Simulation summary

Compound, Space group, System, Theory, Mean electron mass [electron masses], observed
ordered Cd0.5Zn0.5Se0.5Te0.5, P3m1, -, DFT (PBEsol), 0.06, -
Sc2InN3, P-3m1, -, DFT (r2SCAN), 0.57, -
corundum-type Mg4Ta2O9, P-3c1, (11-20)-plane biaxial strain: -1.2%, DFT (r2SCAN), 1.18, -
ZnSiN2, R-3m, +5.4% shear strain between [0001] and [11-20], DFT (PBEsol), 0.37, -
CsInCl2, Cmcm, -, DFT (LDA), 0.77, -
Li4GeCO6, C2, at 4 GPa, DFT (r2SCAN), 1.46, -
cubic Li3Bi, Fm-3m, -, revPBE, 0.34, -
Bi2S3, R-3m, -, PBE+D3(BJ), 0.20, "Bi2S3 (Pnma): electron mass = 0.76 m_e (polycrystal, 3.4e+19 carriers per cm³, 295 K)"
ordered Hf0.75Zr0.25S1.5Se0.5, Pm, -, PBE+D3(BJ), 0.47, -
ordered Mg0.6Cd0.2Hg0.2S0.2Se0.8, Pm, -, DFT (PBEsol), 0.10, -
InGaN2, Cm, +0.5% uniaxial strain along [010], DFT (PBE), 0.05, -
zinc-blende AlP, F-43m, (001)-plane biaxial strain: +0.8%, DFT (PBE), 0.34, -
AlBN2, P3m1, at 16 GPa, PBEsol+D3(BJ), 0.46, -
GeSn2N4, Pm, -, DFT (PBE), 0.16, -
GeSiN2O, Cm, "[100] axis strained by -1.5%, remaining dimensions unchanged", DFT (PBE), 0.45, -
laurite (RuS2), -, under 6 GPa, GLLB-SC, 0.41, -